Computed values

Formula	Symmetry	System	Functional	Remark	Result	lab value
Cu3Se2S	P63/mmc	-	r2SCAN+rVV10	-	mass density 5.73 g/cc; formation energy ΔEcp relative to the most competing phases -4 meV/atom; cohesive energy 3.70 eV per atom; electronic DOS g(EF) 0.30 per eV per atom	-
NdZnSbO	P4/nmm	-	HSEsol	4f levels left out	calculated Eg 0.80 eV	-
CrNb10VAsTe15	Pm	-	r2SCAN	-	K0 58 GPa	-
HgIn2SnS6	I41/amd	Ag interstitial	r2SCAN	may include the filling of a band	Ag–host binding energy for a single guest atom 0.03 eV	-
Li4MgPd4Cu	Cmmm	-	PBEsol	-	V/N 13.8 Å³/atom	-
CoAl3(2 0 1) surface	Pnma	spin polarization neglected	r2SCAN	-	surface energy γ 1.64 J m-2	-
Hf2ReZn(2 1 0) surface	Fm-3m	-	PBEsol	-	WF 4.03 eV	-
KBa7Ni9Ru3Zn4GeAs15	Pmm2	-	r2SCAN	-	G 27 GPa; Young's modulus of elasticity 71 GPa	-
Zr2Mo2C3(2 0 1) surface	C2/m	-	r2SCAN	-	WF 3.78 eV	-
La4Ga2O	I4/mmm	-	r2SCAN+rVV10	-	enthalpy of formation -1.24 eV per atom	-
Zr35N36	P-6m2	O at infinite dilution	r2SCAN	-	heat of solution of oxygen on the nitrogen sublattice -3.10 eV; heat of solution of oxygen on the nitrogen sublattice at the solubility limit 1.11 eV; misfit volume of substitutional oxygen on the nitrogen sublattice -0.2 Å^3	-
FeSbO4	P2/c	-	HSE06	-	magnetic moment 0.00 μB/atom	-
Mn3As4	C2/m	-	r2SCAN	-	mass density 6.09 g/cc; formation energy ΔEcp relative to the most competing phases 66 meV/atom; cohesive energy 3.34 eV per atom; electronic DOS g(EF) 0.28 per eV per atom	-
BaSiO3	R-3m	-	r2SCAN	-	magnetic moment 0.00 μB/atom	-
Na2Cu2MgZnTe4	P21/m	-	r2SCAN	-	magnetic moment 0.00 μB/atom	-
MgZnSi2As4	I-4	-	r2SCAN+rVV10	-	mass density 4.16 g/cc; formation energy ΔEcp relative to the most competing phases 13 meV/atom; cohesive energy 3.50 eV per atom	-
PaBO4	I41/a	-	r2SCAN	-	G 54 GPa; Young's modulus of elasticity 150 GPa	-
Ta2NbCo3Si3(0 3 1) surface	Imm2	spin polarization neglected	r2SCAN	may be polar	surface energy γ 2.69 J m-2	-
ZrTiRh	Amm2	-	r2SCAN	-	V/N 17.6 Å³/atom	-
Ca4As2O	I-42d	(112) surface	r2SCAN+rVV10	may be polar	surface energy γ 0.77 J m-2	-
MgZnTiO4	P4122	-	r2SCAN	-	G 81 GPa; Young's modulus of elasticity 209 GPa	-
InAl4N5	Pna21	-	HSE06	-	calculated direct band gap 4.22 eV; calculated E_gap with SO coupling 4.22 eV; mass density 4.33 g/cc; formation energy ΔEcp relative to the most competing phases 33 meV/atom	Al0.8In0.2N (alloy, P63mc): band gap 4.24 eV (film, along c, 300 K, spectroscopic ellipsometry)
BaOs2P2	I4/mmm	face: (0 0 1)	r2SCAN	-	area-averaged γ of the equilibrium crystal shape (ECS) 1.19 J m-2; area fraction of the dominant facet family in the Wulff shape 37 %; flatness of the equilibrium crystal shape 1.9; elongation of the equilibrium crystal shape 1; sphericity (Wulff construction) 0.88; nanoparticle formation energy (size 5 nm) -0.604 eV per atom	-
Ir2Sn4GeSi	P21	-	LDA	-	K0 98 GPa	-